Compound; Symmetry; Case; Method; Remark; Calculated band-gap energy [eV]; experiment
lanthanum chloride; P6₃/mmc; -; revM06; -; 6.6; LaCl3 (P63/m): band gap 7.0 eV
Ag5Pt5Sn2; Pmmm; -; HSE; -; 0.0; -
GdSH; P4/nmm; -; HSE; -; 0.3; -
SrMgPt₂Si₂; P3̄m1; -; HSE; -; 0.0; -
GaInAl₂N₄; C2/m; -0.75% [001] uniaxial strain; HSE; -; 3.4; -
zinc aluminate; Cmcm; -; GGA-PBEsol; -; 3.5; -
LiSeO₄; P1̄; -; r²SCAN; -; 3.9; -
RuCo4Cu4; I4/mmm; -; r²SCAN; -; 0.0; -
CrPt₆P; P4/mmm; -; GGA-PBEsol; -; 0.0; -
Ni3Sn; Fm-3m; at 16 GPa; HSE; -; 0.0; Ni3Sn (P63/mmc) at ambient pressure: band gap 0 eV (metallic, no gap)
MnZnF4; P-1; -; r²SCAN+rVV10; not the ground state; 1.8; -
Ca₂OsBiO₆; R3̄; -; evGW0@r²SCAN; -; 1.4; -
ScBiO₃; Cc; -0.75% [001] uniaxial strain; MS0; -; 2.8; -
tetragonal TiIr; -; uniaxially strained by +1.6% along [110], zero transverse strain; r²SCAN; -; 0.0; unstrained TiIr (phase not stated): band gap 0 eV (a metal, no gap)
Hf₃CoNi₂Si₃; P3m1; +1.5% [0001] uniaxial strain; MS1; -; 0.0; -
MgHg₂Zn₃Se₆; Pmm2; -; evGW0@r²SCAN; -; 1.5; -
C₁₀H₁₀Br₂N₂; P1̄; -; HSE06+D3(BJ); -; 2.3; -
Ga5Al3Sb8; R3m; -; HSE; -; 1.0; -
HfWS₄; C2/m; lattice parameters set to HfTiS₄ values; r²SCAN+D3(BJ); -; 0.0; -
ZrPdSi; Pnma; -; DFT-LDA; -; 0.0; -
cubic strontium stannate; Pm3̄m; -1.5% (111) biaxial strain; SG4; -; 1.5; unstrained SrSnO3 (orthorhombic, Pnma): optical gap 3.88 eV (powder, UV-Vis reflectance)
rock salt vanadium nitride; Fm3̄m; lattice parameters set to TiN values; r²SCAN; -; 0.0; unstrained VN (NaCl type, Fm-3m): band gap 0 eV (a metal, no gap)
V6N; P-31m; -; HSE; -; 0.0; -
FeIn₂SnO₆; R3̄; AFM, alternating (101̄1) planes; HSE; -; 0.0; -
W₂MoS₄Te₂; P3m1; -; PBEsol+DMFT; -; 0.0; -
Si₃CGe₂; P4̄m2; -; r²SCAN; -; 0.0; -
selenium; C222₁; -1% [010] uniaxial strain; HSE06+D3(BJ); -; 1.6; unstrained Se (P3121): band gap 1.79 eV
CsAgPdSe₂; Imm2; lattice parameters set to CsKPdSe₂ values; TASK; -; 1.0; -
Sc₂Ti₆N; Fm3̄m; -; LDA (VWN); -; 0.0; -
InGa₅B₂As₈; R3m; -; DFT-LDA; -; 0.0; -
MgHg2Te3; Imm2; -; HSEsol; -; 0.9; -
Ni₃AgSn₂Sb; Cm; +3% (100) biaxial strain; r²SCAN+rVV10; -; 0.0; -